Task: estimate the Tersoff (force field) result for 3C-silicon carbide.
Answer: volume 9.8 Å³ per atom
When it is measured, the volume is 10.35 Å³/atom (diffraction).

Task: estimate the PET-MAD-S 1.6 (machine-learned potential) result for TaNbC2 in R-3m (-1.5% biaxial strain in the (0001) plane).
Answer: lowest ω_opt(Γ) (< 0 if imaginary) 89.13 1/cm